Nb3Au2 (space group I4/mmm) was studied in r²SCAN, where its shear elastic modulus equals 61 GPa and its E-modulus equals 166 GPa. Within r²SCAN, SrNiH6 (space group R-3m) is found to have a shear elastic modulus of 26 GPa and an E-modulus of 65 GPa. MgZr2H6 (space group R-3m) was studied in r²SCAN, where its shear elastic modulus equals 66 GPa and its E-modulus equals 162 GPa. Within LDA, PrTiGe (space group P4/nmm) is found to have a shear elastic modulus of 11 GPa and an E-modulus of 31 GPa. Sn3Te2S (space group P-3m1) was studied in r2SCAN+rVV10, where its shear elastic modulus equals 31 GPa and its E-modulus equals 78 GPa. Within r²SCAN, Mn4Fe2Ga3 (space group P-3m1) is found to have a shear elastic modulus of 45 GPa and an E-modulus of 118 GPa. HfZn2Sn (space group P4/mmm) was studied in r²SCAN, where its shear elastic modulus equals 60 GPa and its E-modulus equals 152 GPa. Within r2SCAN+rVV10, K2ZrSi3O9 (space group P63/m) is found to have a shear elastic modulus of 41 GPa and an E-modulus of 104 GPa. Mn2VGa (space group Fm-3m) was studied in r²SCAN, where its shear elastic modulus equals 67 GPa and its E-modulus equals 165 GPa. In experiments on V2O3 (α-Al2O3 type (trigonal), R-3c), the shear modulus is 81.2 GPa (single crystal, 298 K, Hill average, ultrasonic pulse). V2O3 (space group C2/c) was studied in r2SCAN+U, where its shear elastic modulus equals 97.7 GPa and its E-modulus equals 255 GPa. Sc2V3O8 (space group C2/m) was studied in r²SCAN, where its shear elastic modulus equals 76.7 GPa and its E-modulus equals 203 GPa. Within r²SCAN, beta-ZrSi (space group Cmcm) is found to have a shear elastic modulus of 98 GPa and an E-modulus of 242 GPa. Within r2SCAN+U+rVV10, 2H-CuCrO2 is found to have a shear elastic modulus of 56 GPa and an E-modulus of 153 GPa. BiMg2O4 (space group Fd-3m) was studied in r²SCAN, where its shear elastic modulus equals 44 GPa and its E-modulus equals 119 GPa. Within PBEsol, V3Cr2Ga (space group P-3m1) is found to have a shear elastic modulus of 90 GPa and an E-modulus of 237 GPa. In the lab, SrVO3 (Pm-3m) shows a shear modulus of 90 GPa and a Young's modulus of 224 GPa. Within r2SCAN+U, cubic SrVO3 (space group Pm-3m) is found to have a shear elastic modulus of 103 GPa and an E-modulus of 263 GPa. ScGaO3 (space group C2/m) was studied in r²SCAN, where its shear elastic modulus equals 71 GPa and its E-modulus equals 185 GPa. Mg3P2 (space group P-3m1) was studied in r²SCAN, where its shear elastic modulus equals 30 GPa and its E-modulus equals 79 GPa. Within r²SCAN, Ti3Nb2Mo (space group P21/m) is found to have a shear elastic modulus of 46 GPa and an E-modulus of 126 GPa. Ti2TcFe (space group Fm-3m) was studied in r²SCAN, where its shear elastic modulus equals 79 GPa and its E-modulus equals 206 GPa. α-BaZr(PO4)2 was studied in r2SCAN+rVV10, where its shear elastic modulus equals 37 GPa and its E-modulus equals 93 GPa. Within r²SCAN, YFe4Si2 (space group Pnnm) is found to have a shear elastic modulus of 76 GPa and an E-modulus of 192 GPa. Within r²SCAN, Zn2GeSiAs4 (space group I-4) is found to have a shear elastic modulus of 46 GPa and an E-modulus of 114 GPa. Within r²SCAN, Na2Ti3O7 (space group P2_1/m) is found to have a shear elastic modulus of 46 GPa and an E-modulus of 121 GPa. Nb6NiRh (space group Pm-3) was studied in r²SCAN, where its shear elastic modulus equals 87 GPa and its E-modulus equals 228 GPa. BaBi2O6 (space group P-31m) was studied in r²SCAN, where its shear elastic modulus equals 32 GPa and its E-modulus equals 84 GPa. Ca2MnIr3 (space group R-3m) was studied in r²SCAN, where its shear elastic modulus equals 54 GPa and its E-modulus equals 144 GPa. Within r²SCAN, Th3P4-type Th3As4 is found to have a shear elastic modulus of 55 GPa and an E-modulus of 140 GPa. Within r2SCAN+rVV10, NaTl-type LiIn is found to have a shear elastic modulus of 20.8 GPa and an E-modulus of 53.5 GPa. Y2CuGe4O12 (space group P-1) was studied in r2SCAN+U+rVV10, where its shear elastic modulus equals 45 GPa and its E-modulus equals 116 GPa. Within r²SCAN, MnCoCuGe2 (space group P3m1) is found to have a shear elastic modulus of 64 GPa and an E-modulus of 164 GPa. Ti3V2Ge3 (space group P6_3/mcm) was studied in r²SCAN, where its shear elastic modulus equals 90 GPa and its E-modulus equals 224 GPa.